Computed values

a learned potential, quasi-harmonic to first order, on a structure that the potential relaxed and DFT didn't run on Ti3Nb2BP3 in P63/mcm finished: mean linear thermal expansivity at 300 K calculated with a machine-learned force field (MLFF) = 9.1 10⁻⁶/K, mean linear thermal expansion coefficient from 300 to 1000 K predicted by a machine-learning potential = 10.0 10⁻⁶/K, Grüneisen parameter γ at 300 K (MLIP) = 1.98, thermal pressure coefficient αK_T at 300 K (MLIP) = 5.13 MPa/K, a-axis CTE at 300 K (MLIP) = 5.6 10⁻⁶/K, α_b (300 K, MLIP) = 5.6 10⁻⁶/K
HSE06 run on Sr3Cu2S2F4 in I4/mmm finished: calculated minimum direct band gap = 3.03 eV
r2SCAN run on K3MgF5 in P4/mmm finished: average volume per atom = 15.8 Å³ per atom
isotropic Eliashberg theory in PBEsol run on NaSrAu4 in F-43m finished: superconducting T_c within the isotropic approximation to Eliashberg theory = 0.0 K
PBE with spin-orbit coupling, by independent particles and with the shift to HSE06's gap, at 589 nm run on Pb3MgNb2O9 in P-3m1, gap: HSE06, wavelength: 589, thickness: 500 finished: SOC-included sub-direct-gap refractive index at 589 nm = 2.72, SOC-included birefringence at 589 nm (if the photon energy is less than the direct gap) = 0.067
r2SCAN with independent particles and HSE06's gap run on Ca3Al2N4 in P21/c finished: high-frequency dielectric constant ε_∞ in the independent-particle approximation = 4.84, Abbe number (ν_d) = 17.4, polarization anisotropy of the absorption onset = 0.24 eV, absorption coefficient at 589 nm = 0.00 per μm
r2SCAN run on Sc2HfAl2C3O2 in R3m finished: magnetic moment = 0.00 Bohr magnetons per atom
strained cells' stresses (r2SCAN) run on KY2CuS4 in Cmcm, temperature: 300, bands: hse06, carriers: holes, doping: 19 finished: longitudinal modulus used as AMSET input = 104 GPa
r2SCAN+rVV10 with independent particles and HSE06's gap run on W3Se2S4 in P-62m finished: high-frequency dielectric constant ε_∞ in the independent-particle approximation = 9.91, polarization anisotropy of the absorption onset = 0.74 eV, theoretical maximum solar cell efficiency for a film 500 nm thick = 13.6 %, absorption coefficient at 589 nm = 0.01 per μm
r2SCAN run on KInO2 in P63/mmc finished: calculated energy band gap = 2.84 eV
r2SCAN+rVV10 run on stibnite Sb2S3 in Pnma finished: average volume per atom = 24.7 Å³ per atom [lab value: volume = 24.33 Å³/atom (225 K, diffraction)]
r2SCAN run on NaLiZnSe2 in I-4m2 finished: magnetic moment = 0.00 Bohr magnetons per atom